First-principles data

## SrCaHf2O6 in Imm2
HSE03+SOC results
computed minimum direct band gap: 5.454 eV
Voigt–Reuss–Hill shear modulus: 93.32 GPa
modulus of elasticity (Hill average): 236.3 GPa
νH: 0.266
speed of sound (longitudinal, polycrystalline): 6.353 km s⁻¹
speed of sound (shear waves, polycrystal): 3.586 km s⁻¹

## cubic perovskite KZnF3
HISS results
computed minimum direct band gap: 9.168 eV

## xenotime-type LuPO4, uniaxial [001] strain of +3%, laterally clamped
sX-LDA results
computed minimum direct band gap: 7.403 eV
experiment: unstrained LuPO4 (I41/amd): optical gap 8.6 eV (host exciton creation energy)

## SrSnSe2 in R-3m
hybrid DFT (HSE06) results
computed minimum direct band gap: 1.582 eV